Calculations on LiAgZn2 (space group #225) with DFT (PBEsol) yield a density of electronic states g(E) within roughly 0.2 eV on either side of the Fermi level of 0.254 states/eV per atom and a mean magnitude of the group velocity on the Fermi surface of 12.52 10⁵ m/s.
Calculations on NbTa5IrPt (space group #25) with TPSS yield a density of electronic states g(E) within roughly 0.2 eV on either side of the Fermi level of 0.718 states/eV per atom.
Calculations on A15 Nb3Ga with DFT (LDA) yield a density of electronic states g(E) within roughly 0.2 eV on either side of the Fermi level of 1.561 states/eV per atom.
Calculations on CuGaO2 (space group #65) (started as Cmmm (form 1)) with PBE+U (remark: doubtful) yield a density of electronic states g(E) within roughly 0.2 eV on either side of the Fermi level of 0.119 states/eV per atom.
With DFT (PBE), we obtain for Ni2MnGa (space group Fm-3m) (+1% biaxial strain in the (001) plane) a density of electronic states g(E) within roughly 0.2 eV on either side of the Fermi level of 0.693 states/eV per atom, a mean magnitude of the group velocity on the Fermi surface of 4.159 10⁵ m/s, an electron spin polarization in an energy window around E_F of -33.13 %, a maximum site-projected spin moment of 3.302 μB, an energy relative to the unstrained structure of -0.002 meV per atom and a half-trace of the in-plane stress tensor (compression negative) of 0.057 GPa. In experiments on unstrained Ni2MnGa (L2_1, Fm-3m), the ordered moment is 2.74 μB (for Mn, extrapolated to 0 K, polarised neutron scattering).
Calculations on bct Sn (space group #139) (started as Immm) with DFT (PBEsol) yield a density of electronic states g(E) within roughly 0.2 eV on either side of the Fermi level of 0.532 states/eV per atom, a mean magnitude of the group velocity on the Fermi surface of 15.35 10⁵ m/s, a G_VRH of 13.89 GPa, a Hill Young's modulus E_H of 38.43 GPa, an energy relative to the β-Sn phase of 19.76 meV per atom and a ν_H of 0.383. Measurements on Sn (I41/amd) find a Poisson's ratio of 0.36. Measurements on Sn (β (tetragonal), I41/amd) find a Young's modulus of 44 GPa. Measurements on Sn (β, I41/amd) find a shear modulus of 18.4 GPa (293 K).
Calculations on Ti2PbC (space group #194) (+0.75% biaxial strain in the (0001) plane) with optB88-vdW yield a density of electronic states g(E) within roughly 0.2 eV on either side of the Fermi level of 0.559 states/eV per atom.
Calculations on CdSe (space group #194) with DFT (PBE) yield a density of electronic states g(E) within roughly 0.2 eV on either side of the Fermi level of 0.021 states/eV per atom and a ΔE relative to the WZ phase of 176.4 meV per atom.
Calculations on ZrReS2Se2 (space group P-6m2) with DFT (LDA) yield a density of electronic states g(E) within roughly 0.2 eV on either side of the Fermi level of 0.508 states/eV per atom.
Calculations on B2 RhAl (space group Pm-3m) with DFT (PBEsol) yield a density of electronic states g(E) within roughly 0.2 eV on either side of the Fermi level of 0.270 states/eV per atom and a mean magnitude of the group velocity on the Fermi surface of 5.689 10⁵ m/s.
Calculations on TiTaSnTe6 (space group #156) (at 4 GPa) with DFT (LDA) yield a density of electronic states g(E) within roughly 0.2 eV on either side of the Fermi level of 0.580 states/eV per atom.
With r2SCAN+rVV10, we obtain for In3GaTe3Se (space group Immm) (+2.4% uniaxial strain along [100]) a density of electronic states g(E) within roughly 0.2 eV on either side of the Fermi level of 0.395 states/eV per atom.
Calculations on Lu8Te (space group #189) with r2SCAN+SOC yield a density of electronic states g(E) within roughly 0.2 eV on either side of the Fermi level of 0.837 states/eV per atom.
Calculations on an isolated sheet of VMo2S6 with revPBE yield a density of electronic states g(E) within roughly 0.2 eV on either side of the Fermi level of 0.329 states/eV per atom, an electron spin polarization in an energy window around E_F of 44.99 % and a maximum site-projected spin moment of 0.346 μB.
Calculations on ordered W0.5Mo0.5N (space group #194) (-0.75% uniaxial strain along [0001]) with WC yield a density of electronic states g(E) within roughly 0.2 eV on either side of the Fermi level of 0.351 states/eV per atom.
Calculations on TiTaO4 (space group #115) (at 8 GPa) with DFT (r2SCAN) yield a density of electronic states g(E) within roughly 0.2 eV on either side of the Fermi level of 0.431 states/eV per atom, an electron spin polarization in an energy window around E_F of 79.56 % and a maximum site-projected spin moment of 0.610 μB.